DFT results

1. CH6N4O4 in #14, 6 GPa: PBEsol+D3 (remark: doubtful) hole mass (harmonic mean over directions) 1.946 m_e
2. lithium calcium lutetium fluoride (LiCaLuF6) in #143, uniaxial [1-100] strain of +0.8%: PBEsol (remark: doubtful) hole mass (harmonic mean over directions) 9.163 m_e
3. CoAsO4 in #12: r²SCAN (remark: doubtful) hole mass (harmonic mean over directions) 3.773 m_e
4. MgSiO3 in P21/c, +2% biaxial strain in the (100) plane: EV93 hole mass (harmonic mean over directions) 6.264 m_e
5. dolomite (MgCaC2O6), uniaxial [11-20] strain of +1.6%: PBEsol (remark: doubtful: two programs disagree under PBEsol) hole mass (harmonic mean over directions) 3.968 m_e
6. Bi2Sr5OTe in #123, 3 GPa: r²SCAN hole mass (harmonic mean over directions) 0.207 m_e
7. Zn2BeSe2Te in #156, under biaxial strain of +2.25% in the (10-10) plane, other dimensions fixed: GLLB-SC hole mass (harmonic mean over directions) 0.323 m_e
8. Al3In2PAs4 in #44: PBEsol hole mass (harmonic mean over directions) 0.171 m_e, shear modulus (Hill average) 34.58 GPa, Young's modulus (Hill average) 88.66 GPa, Poisson's ratio (Hill average) 0.282, Vickers hardness (empirical estimate) 5.221 GPa
9. chalcopyrite CuGaTe2 in I-42d: r²SCAN hole mass (harmonic mean over directions) 0.171 m_e [measured: CuGaTe2 (I-42d): hole mass 0.65 m_e (powder, doped, 300 K, density-of-states mass from measured Seebeck and Hall data)]
10. barium hafnium tin oxide (Ba3HfSnO7) in #107: PBEsol (remark: doubtful) hole mass (harmonic mean over directions) 1.509 m_e
11. Zn6S2Se3Te in #6: PBEsol hole mass (harmonic mean over directions) 0.277 m_e
12. AgGdOS in #129: HSE06 hole mass (harmonic mean over directions) 0.625 m_e, shear modulus (Hill average) 35.71 GPa, Young's modulus (Hill average) 93.71 GPa, elastic constant C11 164.2 GPa, elastic constant C12 63.77 GPa, elastic constant C13 51.12 GPa
13. As2SSe2 in #12, 1 GPa: vdW-DF-cx hole mass (harmonic mean over directions) 0.319 m_e
14. Li2PbO3 in Cmc21: PBEsol hole mass (harmonic mean over directions) 1.770 m_e, shear modulus (Hill average) 22.32 GPa, Young's modulus (Hill average) 59.27 GPa, Poisson's ratio (Hill average) 0.328, longitudinal speed of sound in a polycrystal 3.822 km/s
15. CI3F3Sn in #12: r²SCAN+D3(BJ) hole mass (harmonic mean over directions) 1.563 m_e
16. C22H8NiO6S12 in #14, 3 GPa: rSCAN hole mass (harmonic mean over directions) 1.350 m_e
17. MgAg2SiS4 in #31: r²SCAN hole mass (harmonic mean over directions) 1.044 m_e
18. LaKSiSe2S2 in #4: PBEsol (remark: doubtful) hole mass (harmonic mean over directions) 1.111 m_e
19. Rh4Hf4Sb3As in #215, constrained to the Ti4Rh4Sb3As lattice: r²SCAN hole mass (harmonic mean over directions) 0.347 m_e
20. gallium aluminum phosphide (Ga2Al5P7) in #160, under uniaxial strain of +2% in the [11-20] direction, other dimensions fixed: PBEsol hole mass (harmonic mean over directions) 0.314 m_e, energy relative to the unstrained cell 3.829 meV/atom, uniaxial stress, positive in tension 3.048 GPa
21. C20H20S2 in P-1: LDA (remark: doubtful) hole mass (harmonic mean over directions) 8.378 m_e
22. Pb4H6Cl10Si4 in #2: r²SCAN+D3(BJ) (remark: doubtful) hole mass (harmonic mean over directions) 5.287 m_e
23. Si in #12, +2.4% equibiaxial strain in (010): rSCAN hole mass (harmonic mean over directions) 0.245 m_e [measured: unstrained Si (Fd-3m): hole mass 0.5 m_e (density-of-states)]
24. C5H4Br2OS2 in #15, 4 GPa: vdW-DF-cx hole mass (harmonic mean over directions) 0.756 m_e